First-principles data

Hf2AgCd (#99), under biaxial strain of +3% in the (001) plane | PBE | calculated electronic band gap 0.00 eV
TiCoSi (#189), +0.75% axial strain in the [0001] direction | LDA | density of states within about 0.2 eV of the Fermi energy 0.716 states/eV per atom
MoReS4 (Pmma), +3% uniaxial strain along [010], other dimensions held | PBE | density of states within about 0.4 eV of the Fermi energy 0.458 states/eV per atom
TaNiSi2 (Pmn21) | PBE | E_form -0.32 eV atom⁻¹
In2PBr (R3m) | HSE06@PBE | calculated lowest direct bandgap 1.777 eV
ZrCo2H4 (#88) | PBE | density of states within about 0.4 eV of the Fermi energy 0.546 states/eV per atom | DOS spin polarization near EF -35.55 % | max. atomic spin moment ms 1.135 Bohr magnetons
Ba2HfPbO6 (#123), -2.4% axial strain in the [001] direction | PBEsol | me* 0.19 m₀
LaAlO3 (lanthanum aluminate) (#74) | PBEsol | calculated electronic band gap 3.73 eV; vs measured: LaAlO3 (amorphous): band gap = 5.6 eV
TaV4WC6 (#174), under biaxial strain of +0.8% in the (0001) plane | r²SCAN | density of states within about 0.4 eV of the Fermi energy 0.836 states/eV per atom | energy relative to the unstrained structure 2.425 meV atom⁻¹ | mean in-plane stress σ∥ (positive = tensile) 4.840 GPa
InB3N3Sb (#25) | PBE+D3(BJ) | density of states within about 0.2 eV of the Fermi energy 0.193 states/eV per atom
Hg6TeS2Se3 (C2) | PBEsol | average distance from the Hg site to its 4 nearest neighbors 2.652 Å
MoSeTe, nanosheet | PET-OMAD-S (machine-learned potential) (remark: without LO-TO splitting) | ω_max(Γ) 326 cm⁻¹
VCo2 (P-3m1) | RPBE (remark: doubtful: it includes the strain energy of another functional's geometry) | E_form 0.13 eV atom⁻¹
CsGaS2-mC16 (C2/c), +1% uniaxial strain along [010] | PBE+D4 | calculated electronic band gap 3.09 eV
Rb5AuSb2 (#166) | MACE-MPA-0 (machine-learned potential) (remark: without LO-TO splitting) | ω_max(Γ) 165 cm⁻¹
SnBi2Te4, sheet | revPBE | CBM depth below vacuum 4.17 eV
CoFe (Cmmm), -0.5% uniaxial strain along [001] | MEAM (force field) | energy relative to the unstrained structure 0.200 meV atom⁻¹ | axial stress under uniaxial loading (tensile positive) -1.115 GPa
Ti2CN (P4/mmm), -1% uniaxial strain along [100] | PBEsol | Fermi-level density of states 0.303 states/eV per atom | mean Fermi speed 6.142 10⁵ m/s | energy relative to the unstrained structure 1.516 meV atom⁻¹ | axial stress under uniaxial loading (tensile positive) -5.043 GPa
CaCdBr4 (#12) | PBEsol+D3 | G_Hill 12.16 GPa | Hill-averaged Young's modulus 31.81 GPa
Mg3CdZn2S6 (P3m1) | PBE | mh* (harmonic average over directions) 0.641 m₀ | G_Hill 21.90 GPa | Hill-averaged Young's modulus 58.45 GPa | C11 93.93 GPa | C12 43.04 GPa
vacancy-ordered double perovskite cesium hexachlorostannate, under biaxial strain of -1% in the (001) plane | PBEsol | volume per atom 30.8 A^3/atom; vs measured: unstrained Cs2SnCl6 (Fm-3m): volume = 30.97 Å³/atom (diffraction)
Pb2CdFeO4 (#47) | PBEsol | volume per atom 14.9 A^3/atom
Li2RhScO4 (P-3m1), on the lattice of Li2RhAlO4 | AM05 | me* 0.84 m₀
CdZnSe2 (P3m1) | PET-OMat-S (machine-learned potential) | energy difference ΔE with respect to the P-4m2 phase 12.20 meV atom⁻¹
ZrMoTe4 (#187), +4.5% biaxial strain parallel to (0001), zero out-of-plane strain | rev-vdW-DF2 (remark: doubtful) | density of states within about 0.2 eV of the Fermi energy 0.300 states/eV per atom
Hf3VSi8 (#21) | r²SCAN+rVV10 (remark: doubtful: it includes the strain energy of another functional's geometry) | E_form -0.46 eV atom⁻¹
SrZrO3 (Pm-3m), on the lattice of SrTiO3 | PBEsol | lowest Γ-point phonon frequency excluding acoustic modes (imaginary reported as negative) -193.4 cm⁻¹
Ti3NiSi4 (Pm) | PBEsol | unit-cell parameter a 4.940 Å | cell parameter along the b axis 3.869 Å | c-axis length 5.906 Å | ρ_calc 4.751 g cm⁻³ | mean NN distance 2.427 Å | interaxial angle β in the conventional cell 103.1 °
wurtzite cadmium sulfide | SevenNet-0+D3(BJ) (machine-learned potential) | compression modulus 59 GPa; vs measured: bulk modulus = 61.5 GPa
Nb2CN (#47), +2.25% uniaxial deformation along [010], cell otherwise fixed | PBE | mean NN distance 2.214 Å | minimum distance from C to its nearest neighbors 2.193 Å | longest C bond length in the first coordination shell 2.252 Å
Y3ScO6 (#156) | PBEsol | ρ_calc 5.346 g cm⁻³ | mean NN distance 2.205 Å | unit-cell parameter a 3.581 Å | c-axis length 11.40 Å | average first-shell bond length around the Y site 2.299 Å
YLuTa2O8 (C2), +2.4% biaxial strain in the (001) plane, other dimensions held | mBJ | calculated electronic band gap 5.37 eV